Crystal; Space group; System; Theory; Remark; Result; experiment
AlGa3N4; P-43m; -; DFT-r2SCAN; -; average volume per atom 11.1 A^3/atom; -
hexagonal AlGaN₆Sr₆; P-6, hexagonal; -; DFT-PBE; -; K0 59 GPa; -
orthorhombic CoGeNiSi; Pmc2₁, orthorhombic; (010)-oriented surface, 11.6 Å thick layer; MACE-MPA-0 (machine-learned potential); -; γ_surf 1.97 J/m^2; -
ε-AuSn₂; -; -; DFT-PBEsol; -; average volume per atom 24.0 A^3/atom; volume = 23.72 Å³/atom (diffraction)
thortveitite-type magnesium pyroarsenate; -; -; DFT-PBE; -; "a-axis length 6.614 Å; b-axis length 8.675 Å; c 4.842 Å; crystallographic density Dx 3.813 g/cm^3; mean nearest-neighbor separation 1.777 Å; cell angle beta (conventional cell) 103.3 °"; a = 6.567, b = 8.524, c = 4.739 Å (X-ray diffraction, on the paper's own axes), density = 3.982 g/cm³ (thortveitite type, directly measured density)
TiN (titanium nitride); -; (001)-oriented surface, 10.5 Å thick layer; DFT-PBEsol; -; γ_surf 1.48 J/m^2; -
Cu3AsSe4; I-42m; Zn substituting for Cu (site 1 of 2), 1 in 12; WC; doubtful: it includes the strain energy of another functional's geometry; ΔE_sub -0.80 eV; -
orthorhombic SSeSn; Imma, orthorhombic; (110)-oriented surface, 10.6 Å thick layer; r2SCAN+D3(BJ); -; ionization potential 6.05 eV; -
zinc-blende GeSi; F-43m, cubic; -; DFT (LDA); -; computed Eg (direct) 1.514 eV; -
orthorhombic CoNiSi₂; Pmn2₁, orthorhombic; (010)-oriented surface, 10.3 Å thick layer; DFT-PBEsol; -; "mean nearest-neighbor separation 2.258 Å; extent of the slab's atomic coordinates along the surface normal 9.461 Å; closest atom–atom distance 2.253 Å"; -
A-type scandia; -; (0001)-oriented surface, 11.1 Å thick layer; DFT (LDA); doubtful: it includes the strain energy of another functional's geometry; γ_surf 0.94 J/m^2; -
hexagonal PbTe (lead telluride); P6₃/mmc, hexagonal; (010)-oriented surface, 11.6 Å thick layer; DFT-r2SCAN; -; E_vac − E_CBM 4.19 eV; PbTe (Fm-3m): electron affinity = 4.6 eV
monoclinic GeSeSnTe; Pm, monoclinic; freestanding sheet, 2L; DFT (LDA); doubtful; E_vac − E_CBM 3.70 eV; -
silicon-XII; -; (11-20)-oriented surface, H-passivated thin film, t = 11.8 Å; AM05; -; computed electronic band gap 0.58 eV; bulk Si (diamond structure, Fd-3m): band gap = 1.1 eV (0 K)
cubic AgCu₃I₄; P-43m, cubic; Zn_Ag center, 1 out of 4; DFT-PBEsol; -; "total spin magnetic moment of the cell 0.926 Bohr magnetons; largest atomic spin magnetic moment 0.266 Bohr magnetons"; -
monoclinic MoSi₆W₂; C2/m, monoclinic; (100)-oriented surface, 5.9 Å thick layer; rev-vdW-DF2; doubtful: it includes the strain energy of another functional's geometry; γ_surf 2.65 J/m^2; -
cubic Fe (iron); Fm-3m, cubic; (001)-oriented surface, 8.5 Å thick layer; MACE-MPA-0 (machine-learned potential); -; γ_surf 2.26 J/m^2; Fe (phase not stated): mean surface energy = 1.95 J/m² (crystal-vapour)
hexagonal HfMn₄Zr; P6₃mc, hexagonal; -; SevenNet-0 (machine-learned potential); -; "aggregate shear-wave velocity VS 1.533 km s⁻¹; Debye temperature from elastic constants 214.0 K"; -
trigonal Ir₂Ru; P-3m1, trigonal; (0001)-oriented surface, 20.1 Å thick layer; DFT-PBE; -; average DOS within approximately ±0.2 eV of the Fermi level 1.024 states/eV per atom; -
wurtz-stannite CdLi₂S₄Sn; -; -; DFT-PBEsol; -; conduction-band effective mass 0.26 m_e; -
trigonal C₄MoSi₃; P3m1, trigonal; (11-20)-oriented surface, 7.8 Å thick layer; WC; -; work function φ 4.75 eV; -
monoclinic Cu₂GaInO₁₆W₄; C2, monoclinic; -; DFT-r2SCAN; doubtful; conduction-band effective mass 2.03 m_e; -
monoclinic Ge₃N₈SiSn₂; Pm, monoclinic; -; DFT-PBE; -; mixing energy relative to Ge₃Si₃N₈ and Ge₃Sn₃N₈ in the Pm structure 14.70 meV per atom; -
monoclinic LiNbO₃ (lithium niobate); C2/m, monoclinic; -; DFT-r2SCAN; doubtful; hole effective mass mh* harmonically averaged over directions 1.461 m_e; -
Hg4Te3Se; P-43m; -; DFT-PBE; -; heat of formation -0.15 eV atom⁻¹; -
orthorhombic ZrAs₂ (zirconium diarsenide); Pnma, orthorhombic; (001)-oriented surface, 18.0 Å thick layer; DFT-PBE; doubtful; average DOS within approximately ±0.2 eV of the Fermi level 0.105 states/eV per atom; -
Ge3Si11C2; Cm; -; optB88-vdW; doubtful: it includes the strain energy of another functional's geometry; heat of formation 0.24 eV atom⁻¹; -
HfTiSi4; Amm2; (010) surface, 3.6 Å film; SevenNet-l3i5 (machine-learned potential); -; γ_surf 1.99 J/m^2; -
wurtzite cadmium selenide; -; (10-10)-oriented surface, 14.8 Å thick layer; DFT (LDA); -; "mean nearest-neighbor separation 2.563 Å; extent of the slab's atomic coordinates along the surface normal 12.72 Å; closest atom–atom distance 2.489 Å"; -
YLuO3; P3m1; (11-20) surface, 5.5 Å film; DFT-PBE; -; ionization potential 3.91 eV; -
orthorhombic PdPt₃Si₂; Amm2, orthorhombic; neutral Pd_Pt center (site 1 of 4), 36-site supercell, all Δμ = 0 relative to the elemental phases; PET-MAD-S 1.6 (machine-learned potential); -; formation energy E_f -0.05 eV; -
4H-zinc sulphide; -; (11-20)-oriented surface, 9.6 Å thick layer; HSE06@PBE; -; ionization potential 6.97 eV; ZnS (phase not stated): ionisation energy = 7.5 eV